Computed values

We ran r2SCANh on LiAgCoF6 (space group P42nm) and found that its largest site-resolved magnetic moment is 3.11 μ_B, its saturation magnetisation μ_0M_s is 0.00 T and its ferromagnetic stabilization energy relative to the lowest competing magnetic order is -8 meV per magnetic atom.
We ran r²SCAN on RbLu(SO4)2 (space group P-3m1) and found that its D_calc is 3.72 g/cm³, its ΔE vs. competing phases is 13 meV/atom and its cohesion energy is 5.04 eV/atom.
When stannite Cu2ZnSiS4 (space group I-42m) is calculated with the RPA on the volume (on PBEsol's orbitals), the V0 (RPA) is 18.04 Å³/atom. As measured, Cu2ZnSiS4 (Pmn21) has a volume of 18.26 Å³/atom (296 K, diffraction).
When MnO(SO4)·H2O (space group C2/m) is calculated with r²SCAN, the magnetization M is 0.00 μB/atom.
We ran r2SCAN+rVV10 on BiAl2AsO6 (space group P-1) and found that its rigidity modulus is 37.4 GPa and its E is 91.9 GPa.
When RbFe2F6 (space group Imma) is calculated with r²SCAN, the average volume per atom is 15.6 Å³/atom. Experimentally, RbFe2F6 (Pnma) has a volume of 14.78 Å³/atom (296 K, diffraction).
When Rb3Ag3Bi2 (space group R-3m) is calculated with r2SCAN+rVV10, the average volume per atom is 33.8 Å³/atom.
When barytocalcite BaCa(CO3)2 is calculated with r²SCAN, the average volume per atom is 13.3 Å³/atom. Experimentally, it has a volume of 13.32 Å³/atom (diffraction).
When Mn2SnS4 (space group Cmmm) is calculated with r2SCAN+rVV10, the D_calc is 4.28 g/cm³, the ΔE vs. competing phases is 2 meV/atom and the cohesion energy is 4.09 eV/atom. In the lab, Mn2SnS4 (tetragonal) shows a density of 4.15 g/cm³ (calculated from X-ray cell).
We ran r2SCAN+U on TiVO4 (space group P21) and found that its computed minimum direct band gap is 0.69 eV.
When Hf2Ni9Be8 (space group R-3m) is calculated with r²SCAN, the magnetization M is 0.00 μB/atom.
We ran r²SCAN on CuBS2 (space group C222) and found that its r2SCAN electronic dielectric constant is 7.88.